Simulation summary

Within r²SCAN, α-Si₃N₄ (P31c, #159) is found to have a net spin moment of 0.00 μB/atom.

Within r²SCAN, ordered In₀.₅GaAl₀.₅O₃ (P1̄, #2) is found to have a ΔE_f of -2.29 eV/atom.

RbSbTe₂ (R3̄m, #166) was studied in AFQMC on cohesion (with the RPA's size correction), where its auxiliary-field QMC cohesive energy E_coh equals 2.68 eV/atom and its relative correlation contribution to the cohesive energy equals 68.4 %.

Within r²SCAN, the (211) surface of BeZnSi₂P₄ (I4̄, #82) is found to have a specific surface energy of 1.15 J/m2.

(BrOF₂)(AsF₆) (Pna2₁, #33) was studied in r2SCAN+rVV10, where its shear modulus equals 6 GPa and its E equals 15 GPa.

Within HSE, CuAlTe2 (I-42d) is found to have a calculated lowest direct bandgap of 2.20 eV and a calculated E_g (with SOC) of 1.99 eV. As measured, it has a band gap of 2.06 eV (chalcopyrite, 300 K).

CrIr3 (Pm-3m) was studied in r²SCAN, where its density equals 18.93 g/cm³, its energy above the convex hull of competing phases equals -38 meV/atom, its cohesive energy per atom equals 6.46 eV/atom and its density of states at the Fermi level equals 0.70 per eV per atom.

LiV₃O₃F₇ (P1, #1) was studied in r2SCAN+U, where its largest atomic magnetic moment equals 1.36 Bohr magnetons, its J_s equals 0.07 T and its energy of the lowest non-ferromagnetic order relative to the ferromagnetic state equals -3 meV per magnetic atom.

Within r²SCAN, Sc₂Fe₃Al (P6₃/mmc, #194) is found to have an average volume per atom of 15.3 Å^3/atom.

Within r2SCAN+rVV10, ScRhGe (P6̄2m, #189) is found to have a density of 7.51 g/cm³, an energy above the convex hull of competing phases of -64 meV/atom, a cohesive energy per atom of 5.77 eV/atom and a density of states at the Fermi level of 0.33 per eV per atom.

Within an optimally tuned hybrid (PBE-based), ordered Mg₀.₅Cd₀.₅Se (P4̄m2, #115) is found to have a tuned short-range exact-exchange admixture of 37.5 % and a ⟨r²⟩ − ⟨r⟩² of the Wannier function used for tuning of 2.71 Å².

Within r²SCAN, pyrochlore La2Ti2O7 (Fd-3m) is found to have an average volume per atom of 12.9 Å^3/atom. As measured, La2Ti2O7 (P21) has a volume of 12.65 Å³/atom (diffraction).

alpha-Mg₂SiO₄ was studied in HSE, where its calculated lowest direct bandgap equals 6.75 eV. In the lab, it shows a band gap of 7.8 eV (forsterite).

Within r²SCAN, CaLaCoNbO₆ (Pc, #7) is found to have a ΔE_f of -2.94 eV/atom.

YMn₂Si₂ (I4/mmm, #139) was studied in r²SCAN, where its largest atomic magnetic moment equals 2.38 Bohr magnetons, its J_s equals 0.00 T, its abs(P(E_F)) equals 0.00 % and its energy of the lowest non-ferromagnetic order relative to the ferromagnetic state equals -28 meV per magnetic atom. Experiment gives it an ordered moment of 2.4 μB (for Mn).

The (100) surface of zircon ScVO₄ was studied in r²SCAN, where its VBM depth below vacuum equals 7.88 eV.